Simulation summary

* ferroelectric tin thiohypodiphosphate: hybrid DFT (HSE06) (remark: it relaxed far from the starting structure) calculated minimum direct energy gap 3.00 eV
* alpha-diantimony tetroxide: HSEsol lattice parameter a 5.405 Å, lattice parameter b 4.793 Å, c-axis length 11.721 Å; vs experiment: a = 5.436, b = 4.81, c = 11.76 Å (diffraction, on the paper's own axes)